Computed values

Ta2Mo4BC3 in No. 38 was studied in rev-vdW-DF2 (remark: doubtful: it includes the strain energy of another functional's geometry), where its formation energy per atom equals 0.0 eV per atom.
A Sc-for-Ga substitution (ScGa) in Ga2Te5 in No. 87 (1 in 8) was studied in evGW0@r2SCAN, where its theoretical largest eigenvalue gap in the neighborhood of the Fermi level equals 1.716 eV and its theoretical occupied-unoccupied gap equals 1.716 eV. Experiment gives Ga2Te5 (I4/m) a smallest direct gap of 1.36 eV (film, optical absorption corrected for scattering).
A free-standing 2D crystal of ordered W0.4Mo0.6S1.2Se0.8 in No. 8 (2 layers) was studied in r2SCAN+D3(BJ), where its ionization energy equals 5.4 eV.
Cr2MoAu12 in I4/m was studied in r2SCAN, where its volumetric mass density equals 16.52 g cm⁻³, its average distance from each atom to its closest neighbor equals 2.856 angstrom, its a-axis length equals 6.507 angstrom, its c equals 12.17 angstrom, its average distance from Cr to its 12 nearest neighbors equals 2.889 angstrom and its average distance from Mo to its 12 nearest neighbors equals 2.884 angstrom.
BiSbSSe2 in No. 10 was studied in HSE06+D3(BJ) (remark: doubtful: the gap is so narrow that the bands may be inverted), where its electron effective mass equals 0.11 m_e.
Within PET-OMat-S (machine-learned potential), ScAlGe in Cmcm is found to have a volume per atom of 18 Å³/atom.
The (101) surface of MgLa3Y2 in No. 123 (10.6 Å film) was studied in PBEsol, where its specific surface energy equals 1.0 J/m^2.
Within r2SCAN+rVV10, Nb substituting for W (next to 3 Se and 3 Te) in TaW3Se6Te2 in P-6m2 (1 in 9) is found to have an a-axis length of 3.409 angstrom, a c of 26.64 angstrom, an average of the 6 shortest interatomic distances from the doping site of 2.665 angstrom and a relative variation of the volume per atom of 0.465 %.
A neutral Pd vacancy (VPd) (next to 8 Pd and 4 Y) in LaYPd6 in No. 123 (32-atom cell) was studied in PBEsol, where its density of electronic states g(E) within roughly 0.4 eV on either side of the Fermi level equals 0.408 states/eV per atom.
Within r2SCAN+SOC, the (10-11) surface of AlB2-type TaB2 (12.4 Å film) is found to have a density of electronic states g(E) within roughly 0.2 eV on either side of the Fermi level of 0.219 states/eV per atom.
Within vdW-DF3-opt2, a (100)-oriented slab of MgZrSb (about 11 Å thick (on the ordered crystal's own axes)) is found to have a density of electronic states g(E) within roughly 0.2 eV on either side of the Fermi level of 0.491 states/eV per atom.
Within r2SCAN, the (001) surface of Zr3CoBi in No. 11 (13.9 Å film) is found to have an E_vac − EF of 3.3 eV.